Simulation summary

Formula & Symmetry & Method & Formation energy [eV/atom] & expt. \\
\hline
tiemannite (HgSe) & - & revPBE+D3 & -0.12 & formation enthalpy -0.30789 eV/atom (sphalerite, 298 K) \\
beta-KBH4 & - & r2SCAN0 & -0.46 & KBH4 (Fm-3m): formation enthalpy -227.4 kJ/mol (298 K) \\
alpha-AlH3 & - & OFR2 & -0.06 & formation enthalpy -11.4 kJ/mol (by calorimetry) \\
rock-salt LaP & Fm-3m & PBE & -1.59 & formation enthalpy -72.2 kcal/mol (NaCl type) \\
CoSn-type RhPb & - & optB86b-vdW & -0.03 & formation enthalpy -33 kJ/mol (high-temperature direct synthesis calorimetry) \\
LuCd4O(BO3)3 & Cm & HSEsol & -2.15 & - \\
Ir2S3 & Pbcn & BLYP & -0.31 & formation enthalpy -234 kJ/mol, or -0.485 eV/atom \\
NaBa4Sb3O12 & Im-3m & r2SCAN0 & -2.37 & - \\
Pd2ZrIn & Fm-3m & PBE+D3 & -0.72 & - \\
Eu3Fe5O12 & Ia-3d & r2SCANh & -2.40 & - \\
Ca3Cr2Si3O12 & Ia-3d & PBEsol & -2.83 & formation enthalpy -6034.6 kJ/mol (uvarovite, 298 K) \\
NbNi3 & Pmmn & r²SCAN & -0.28 & formation enthalpy -130 kJ/mol (give or take 0.049, by calorimetry) \\
rhombohedral Bi2Te3 & R-3m & vdW-DF3-opt2 & -0.21 & formation enthalpy -18.75 kcal/mol, or -0.1626 eV/atom (298 K, thermochemical measurement) \\
Cs2Ba3(P2O7)2 & P212121 & PBE & -2.63 & - \\
K2Sn2S5 & C2/c & r2SCAN+rVV10 & -0.93 & - \\
GdPt & Pnma & revPBE & -1.22 & formation enthalpy -218.6 kJ/mol, or -1.133 eV/atom (powder, direct synthesis calorimetry) \\